Computed values

Co<sub>2</sub>TaTiSi<sub>2</sub> in Pmn2<sub>1</sub>, #31
functional: MACE-MPA-0 (machine-learned potential)
lowest optical-branch frequency at the BZ center (negative for an imaginary mode): 115.0 cm⁻¹

CoCaSi<sub>2</sub>O<sub>6</sub> in C2/c, #15
functional: PBE+U
remark: doubtful: the run may have ended in a false, metastable or unconverged electronic or spin state
maximum atom-resolved spin moment: 2.702 Bohr magnetons
expt.: ordered moment = 3.3 μB (for Co, give or take 0.15, by neutron diffraction, on a powder)

Mg2Cd3ZnO6 in C2/m
functional: MACE-MPA-0 (machine-learned potential)
atomic volume: 11.7 Å3/atom

wurtzite CdTe in P63mc, (10-10) surface, 16.2 Å film
functional: PW91
theoretical band-gap energy: 1.04 eV
expt.: CdTe (P63mc): band gap = 1.47 eV (film, UV-Vis absorption)

Zn<sub>2</sub>Cd<sub>4</sub>S<sub>3</sub>Se<sub>3</sub> in P3m1, #156, substitutional P on the S site (site 2 of 3), 1 of 9 replaced
functional: r2SCAN
ΔE<sub>sub</sub>: 2.56 eV

ordered WS<sub>0.25</sub>Se<sub>1.75</sub> in P3m1, #156, neutral Se-site vacancy (site 3 of 7), 36-atom host supercell, chemical potentials taken from the elemental phases
functional: MACE-MPA-0+D3(BJ) (machine-learned potential)
energy of formation: 3.00 eV

RhAsI in P3m1, #156, free-standing 2D crystal, 2-layer-thick film
functional: r2SCAN
remark: doubtful
work function φ: 4.77 eV

(100) Ti<sub>2</sub>Nb<sub>3</sub>HfC<sub>6</sub> surface in C2/m, #12, t<sub>film</sub> = 13.3 Å
functional: LDA
near-Fermi-level density of states (DOS, window half-width ≈ 0.2 eV): 0.363 states/eV per atom

ordered Ga<sub>0.5</sub>Al<sub>0.5</sub>Sb<sub>0.5</sub>As<sub>0.5</sub> in I2<sub>1</sub>2<sub>1</sub>2<sub>1</sub>, #24
functional: PBE
electron effective mass: 0.04 m0

(100) PdIrGe surface in P4/nmm, #129, t<sub>film</sub> = 5.7 Å
functional: PBEsol
surface energy σ: 1.67 J/m²

TiHf<sub>2</sub>Si<sub>3</sub>O<sub>12</sub> in P2, #3
functional: PBEsol
theoretical band-gap energy: 4.35 eV

(100) WV surface in Cmmm, #65, t<sub>film</sub> = 10.8 Å
functional: optB88-vdW
work function φ: 4.32 eV

ruthenium (Ru), (0001) facet, t<sub>film</sub> = 12.9 Å
functional: WC
remark: doubtful: it includes the strain energy of another functional's geometry
surface energy σ: 2.97 J/m²

HfTaC2 in P4/mmm
functional: PBEsol
remark: without LO-TO splitting
highest Γ-point phonon frequency: 643 cm⁻¹

2H-tin disulfide, free-standing 2D crystal, 3-layer-thick film
functional: HSEsol
theoretical minimum direct energy gap: 2.471 eV
expt.: bulk SnS2 (CdI2 type (C6), P-3m1): smallest direct gap = 2.88 eV (direct transition, optical absorption)

ordered BaZr<sub>0.5</sub>Ti<sub>0.5</sub>O<sub>3</sub> in Fm-3m, #225, neutral Ti-on-Zr antisite, 40-atom simulation cell
functional: PBEsol
theoretical largest gap near E<sub>F</sub>: 2.438 eV
theoretical energy separation between the highest filled and lowest empty states: 2.438 eV
expt.: undoped BaZr0.5Ti0.5O3 (alloy, Pm-3m): band gap = 3.3 eV (diffuse reflectance)